Simulation summary

According to HSE06, TiZrCN (R3m) (-2.4% uniaxial strain along [1-100]) has a calculated energy band gap of 0.00 eV. According to r²SCAN+rVV10, Ge3Cl2Br4 (No. 164) (+1.2% biaxial strain in the (0001) plane) has a calculated energy band gap of 2.48 eV. At the SCAN0 level, AsSe (P21/c) (-2% uniaxial strain along [010]) shows a calculated energy band gap of 2.55 eV. Experimentally, unstrained AsSe (amorphous) has an optical gap of 1.55 eV (298 K, glass; edge at 15% transmission, 0.178 cm thick (absorption about 8 cm-1), optical transmission). At the r²SCAN50 level, Bi2TeO6 (No. 64) (-3% biaxial strain in the (100) plane) shows a calculated energy band gap of 5.87 eV. According to HSE06, CuZnS2O8 (No. 12) (+2.25% biaxial strain in the (001) plane) has a calculated energy band gap of 3.07 eV. At the HSE06 level, Ba4CuO5 (No. 87) (on the lattice of Ca4CuO5) shows a calculated energy band gap of 2.67 eV. At the MS0 level, TaTi3C2Al2 (No. 25) shows a calculated energy band gap of 0.00 eV. According to QSGW, Zn2Sb2O7 (C2/m) has a calculated energy band gap of 5.11 eV. According to HSE03, ordered Ge0.25Si0.75 (No. 59) has a calculated energy band gap of 0.96 eV. At the PBEsol level, ordered Fe3Ga0.5Al0.5 (No. 123) shows a calculated energy band gap of 0.00 eV. According to r2SCAN, C6H7NTe3 (P21/m) has a calculated energy band gap of 0.39 eV. At the HSE06 level, CsLaCdTe3 (No. 63) (-0.75% uniaxial strain along [100]) shows a calculated energy band gap of 2.46 eV. At the HSE06+D3(BJ) level, La2CF2 (No. 166) shows a calculated energy band gap of 1.47 eV. At the MS-B86bl level, NbC2 (niobium dicarbide) (No. 191) shows a calculated energy band gap of 0.00 eV. According to rev-vdW-DF2, TiSn3S4Se4 (No. 6) (+1.5% uniaxial strain along [010]) has a calculated energy band gap of 0.00 eV. At the AM05 level, CaHfPb2O6 (P4mm) (on the lattice of BaHfPb2O6) shows a calculated energy band gap of 0.74 eV. At the HSE06 level, Ca2SnZnO4 (No. 10) (at 16 GPa) shows a calculated energy band gap of 1.47 eV. According to HSE06+D3(BJ), Sn3SiS4Se4 (P2/m) (on the lattice of Sn3GeS4Se4) has a calculated energy band gap of 1.40 eV. According to HSE06, Ca2As2O7 (P-1) has a calculated energy band gap of 5.55 eV. At the PBEsol level, UPtSn (No. 189) (+1% uniaxial strain along [1-100]) shows a calculated energy band gap of 0.00 eV. At the r²SCAN+rVV10 level, Ti3NbSe3Te5 (No. 156) shows a calculated energy band gap of 0.00 eV. At the HSE06 level, TaMoW2 (No. 225) shows a calculated energy band gap of 0.00 eV. According to r²SCANh, LiGaSnSe4 (No. 5) has a calculated energy band gap of 2.52 eV. At the r2SCAN level, H6FeO3F3 (No. 160) (remark: not the ground state) shows a calculated energy band gap of 2.33 eV. According to mBEEF, alpha-Sr2VO4 (No. 139) (+1.5% biaxial strain in the (001) plane, other dimensions held) has a calculated energy band gap of 0.00 eV. In experiments on Sr2VO4 (I4/mmm), the band gap is 0.2 eV (film, optical conductivity). At the PBEsol level, Co3As (Pm-3n) shows a calculated energy band gap of 0.00 eV. At the PBEsol+DMFT level, Ti2GaN (No. 194) (+2.25% uniaxial strain along [0001]) shows a calculated energy band gap of 0.00 eV. According to HSE06, Sb2O3 (P63mc) (at 12 GPa) has a calculated energy band gap of 1.43 eV. Experimentally, Sb2O3 (phase not stated) at ambient pressure has a band gap of 4.2 eV. According to HSE12s+SOC, CaIrGaSn (Cmc21) has a calculated energy band gap of 0.00 eV. At the N12 level, ordered NbW0.8Mo0.2 (No. 123) shows a calculated energy band gap of 0.00 eV. At the HSE12s level, Ta7Fe (No. 229) shows a calculated energy band gap of 0.00 eV. According to HSE06, MgAg2SiS2TeSe (No. 9) has a calculated energy band gap of 1.14 eV.